Simulation summary

| Compound | Symmetry | Case | Method | Result | experimental value |
|---|---|---|---|---|---|
| Pd4La2GeAs3 | C222 | P at the As position (5-fold site), on 1 of 9 sublattice sites | r2SCAN | unit cell dimension a 6.194 Å; unit-cell edge length b 6.214 Å; length of lattice vector c 10.11 Å; average nearest-neighbor distance at the 5-coordinate dopant site 2.429 Å; ΔV/V (per-atom volumes) -0.678 % | - |
| PdRb2H4 | P42/mnm | - | HSE06 | unit cell dimension a 5.891 Å; length of lattice vector c 8.674 Å | a = 5.827, c = 8.495 Å |
| PbAu2Yb2 | P4/mbm | Sn at the Pb position, on 1 of 6 sublattice sites | r2SCAN | unit cell dimension a 7.979 Å; length of lattice vector c 3.773 Å; average nearest-neighbor distance at the 14-coordinate dopant site 3.424 Å; ΔV/V (per-atom volumes) -0.493 % | - |
| ZnS (zinc(II) sulfide) | Cm | Se at the Zn position (site 2 of 5), on 1 of 15 sublattice sites | HSE06 | unit cell dimension a 6.750 Å; unit-cell edge length b 3.823 Å; length of lattice vector c 16.01 Å; average nearest-neighbor distance at the 4-coordinate dopant site 2.636 Å; ΔV/V (per-atom volumes) 2.284 % | - |
| PbFCl-type CaHCl | P4/nmm | Na substituting for Ca, 1 in 8 | r2SCAN | unit cell dimension a 3.772 Å; length of lattice vector c 7.127 Å; average nearest-neighbor distance at the 4-coordinate dopant site 2.451 Å; ΔV/V (per-atom volumes) 1.254 % | - |
| AgSnSb | P3m1 | - | r²SCAN+rVV10 | unit cell dimension a 4.121 Å; length of lattice vector c 5.089 Å; ρ_calc 7.728 g/cm^3; mean nearest-neighbour (NN) spacing 2.890 Å; Ag–neighbour distance averaged over the 6 closest atoms 2.895 Å | - |
| MgZn7O8 | I-42m | N substituting for O (next to 4 Zn), 1 in 16 | r2SCAN | unit cell dimension a 4.523 Å; length of lattice vector c 18.43 Å; average nearest-neighbor distance at the 4-coordinate dopant site 1.936 Å; ΔV/V (per-atom volumes) -0.102 % | - |
| TlK2AsCl6 | R3 | Rb at the K position (site 1 of 2), on 1 of 6 sublattice sites | r2SCAN | unit cell dimension a 7.621 Å; length of lattice vector c 18.66 Å; average nearest-neighbor distance at the 6-coordinate dopant site 3.414 Å; ΔV/V (per-atom volumes) -0.251 % | - |
| Pd7LaAs2 | I4/mmm | - | r2SCAN | unit cell dimension a 4.170 Å; length of lattice vector c 20.23 Å; ρ_calc 9.755 g/cm^3; mean nearest-neighbour (NN) spacing 2.610 Å; shortest interatomic contact 2.514 Å | - |
| GaAlNP | P3m1 | - | r2SCAN | unit cell dimension a 3.514 Å; length of lattice vector c 5.799 Å | - |
| ZnCo3Sc4 | P4/mmm | Al at the Zn position, on 1 of 4 sublattice sites | r2SCAN | unit cell dimension a 3.183 Å; length of lattice vector c 12.94 Å; average nearest-neighbor distance at the 14-coordinate dopant site 3.041 Å; ΔV/V (per-atom volumes) 0.466 % | - |
| Li2GeS3 | Imm2 | - | r2SCAN | unit cell dimension a 3.697 Å; unit-cell edge length b 11.53 Å; length of lattice vector c 5.671 Å; ρ_calc 2.510 g/cm^3; mean nearest-neighbour (NN) spacing 2.261 Å; S–neighbour distance averaged over the 4 closest atoms 2.362 Å | - |